DFT results

compound; symmetry; system; experiment; functional; volume per atom [Å³/atom]
tetragonal ZrTiPd; P4/nmm, tetragonal; -0.8% biaxial strain in the (001) plane; -; PBEsol; 17.4
trigonal MgHgZn2Te4; P3m1, trigonal; -1% biaxial strain in the (0001) plane; -; PBE0; 31.2
tetragonal ZnGa2ZrN4; I-4, tetragonal; -; -; r²SCAN; 12.5
tetragonal Li5AgIn2Al4Se12; I-4, tetragonal; -; -; HSE06; 24.5
rutile GeO2; P42/mnm; -1% uniaxial strain along [001]; unstrained GeO2 (P42/mnm): volume = 9.22 Å³/atom (diffraction); rigid-ion Morse (force field); 9.4
monoclinic LaGaSe2; P21, monoclinic; -; -; r²SCAN; 25.2
trigonal Tl2Ga2S3Te; P3m1, trigonal; at 2 GPa; -; r2SCAN+D3(BJ); 25.3
anti-CdI2-type Ti2O; -; -2% uniaxial strain along [1-100]; -; LDA; 11.5
monoclinic ordered Hg0.5Cd0.5S; Cm, monoclinic; -; -; PET-OMat-S+D3(BJ) (machine-learned potential); 25.6
CsRbCd2P2; P4mm; -; -; rev-vdW-DF2; 29.1
tetragonal Cs2CdCl2Br2; I4/mmm, tetragonal; -; -; r2SCAN+D3(BJ)-ATM; 35.3
Zr3Ti5N4; Imm2; -; -; r2SCAN+SOC; 13.7